Calculated properties

hexagonal InGaS2 [P-6m2]
functional: PBEsol+D3(BJ)-ATM
remark: without LO-TO splitting
highest phonon wavenumber at q = 0 (without LO–TO splitting): 341 1/cm

orthorhombic CdTiO2Cl2 [Pmm2]
functional: PBE+D3(BJ)
lowest zone-centre optic mode frequency (negative when imaginary): -130.7 1/cm

hexagonal WSi2, (11-20) in-plane biaxial strain of -2%
functional: r²SCAN
remark: without LO-TO splitting
highest phonon wavenumber at q = 0 (without LO–TO splitting): 453 1/cm
lab value: WSi2 (I4/mmm): highest zone-centre phonon = 450 cm⁻¹ (film, Raman scattering)

tetragonal AuBr [P42/ncm]
functional: r2SCAN+D3(BJ)
remark: doubtful: it includes the strain energy of another functional's geometry
energy relative to the I41/amd phase: -18.94 meV atom⁻¹

rhombohedral Ge5SiN8 [R-3m], (11-20) in-plane biaxial strain of +1.5%
functional: PBE
remark: doubtful
hole conductivity effective mass (directional harmonic mean): 0.797 m_e

tetragonal BScN2 [P-4m2]
functional: PBE
formation energy per atom: -0.92 eV atom⁻¹

MgZn7O8 [P3m1], -1% biaxial strain in the (0001) plane
functional: rigid-ion Morse (force field)
elastic strain energy: 1.377 meV atom⁻¹
mean in-plane stress (negative in compression): -1.925 GPa

Rh [Fm-3m]
functional: PBEsol
near-Fermi-level density of states (DOS, window half-width ≈ 0.2 eV): 1.392 states/eV per atom
Fermi-surface average of vF: 5.823 10⁵ m/s

tetragonal ZrSnTe4 [P-4m2]
functional: PET-MAD-S 1.6 (machine-learned potential)
formation energy per atom: -0.38 eV atom⁻¹

rhombohedral ZrNbCSi [R3m]
functional: rSCAN
near-Fermi-level density of states (DOS, window half-width ≈ 0.2 eV): 0.688 states/eV per atom
Fermi-surface average of vF: 3.500 10⁵ m/s

B2 TiRu [Pm-3m]
functional: r²SCAN
remark: without LO-TO splitting
highest phonon wavenumber at q = 0 (without LO–TO splitting): 230 1/cm

orthorhombic Ru3Co [Imm2], -3% [010] uniaxial strain
functional: PBE+rVV10L
total magnetic moment per atom: 0.17 Bohr magnetons per atom

cubic Ta6AuCu [Pm-3]
functional: SevenNet-l3i5 (machine-learned potential)
lowest zone-centre optic mode frequency (negative when imaginary): 63.04 1/cm

rhombohedral LaFe12B6 [R-3m]
functional: PBE
unit-cell parameter a: 9.617 Å
unit-cell edge length c: 7.474 Å
lab value: a = 9.618 Å (SrNi12B6 type, 298 K)

rhombohedral BaHfN2 [R3m], (0001) in-plane biaxial strain of +2.4%
functional: PBEsol
elastic strain energy: 12.65 meV atom⁻¹
mean in-plane stress (negative in compression): 4.239 GPa

rhombohedral NaAg4Sb2 [R-3m]
functional: PET-OMAD-S (machine-learned potential)
remark: without LO-TO splitting
highest phonon wavenumber at q = 0 (without LO–TO splitting): 155 1/cm